RbY(TeO3)2 (Pnma): theory against experiment

### Volume
| source | value | notes |
|---|---|---|
| hybrid DFT (HSE06) | 18.95 Å³/atom | calculated |
| optB86b-vdW | 17.54 Å³/atom | calculated |
| DFT (LDA) | 16.3 Å³/atom | calculated |
| r²SCAN+D4 | 17.7 Å³/atom | calculated |
| MS2 | 18.18 Å³/atom | calculated |
| vdW-DF-cx | 17.33 Å³/atom | calculated |
| r²SCAN0 | 17.97 Å³/atom | calculated |
| DFT (PBEsol) | 17.77 Å³/atom | calculated |
| r²SCANh | 18.1 Å³/atom | calculated |
| DFT (r2SCAN) | 18.18 Å³/atom | calculated |
| PBE0 | 18.89 Å³/atom | calculated |
| DFT (PBE) | 19.46 Å³/atom | calculated |
| HSE06+D3 | 17.08 Å³/atom | calculated |
| BEEF-vdW | 19.82 Å³/atom | calculated |
| measured | 17.90 Å³/atom | 298 K, diffraction |